{"formula": "CaSn3Se4", "sg": "Pm-3m", "xc": "vdW-DF-C09", "shear modulus (Hill average) [GPa]": 30.23, "Young's modulus (Hill average) [GPa]": 76.58, "elastic constant C11 [GPa]": 137.3, "elastic constant C12 [GPa]": 13.36, "elastic constant C44 [GPa]": 17.85}
{"formula": "rock-salt sodium fluoride", "sg": "Fm-3m", "xc": "MACE-MPA-0 (machine-learned potential)", "shear modulus (Hill average) [GPa]": 27.95, "Young's modulus (Hill average) [GPa]": 67.52, "elastic constant C11 [GPa]": 76.12, "elastic constant C12 [GPa]": 19.68, "elastic constant C44 [GPa]": 27.78, "Poisson's ratio (Hill average)": 0.208, "measured": "shear modulus 31.3 GPa (298 K, Hill average of single-crystal elastic constants, ultrasonic), Young's modulus 76 GPa, C11 97 GPa (cubic, single crystal, 298 K), C12 23.8 GPa (NaCl type, single crystal, 300 K), C44 28 GPa (300 K), Poisson's ratio 0.236 (isotropic average of measured elastic constants)"}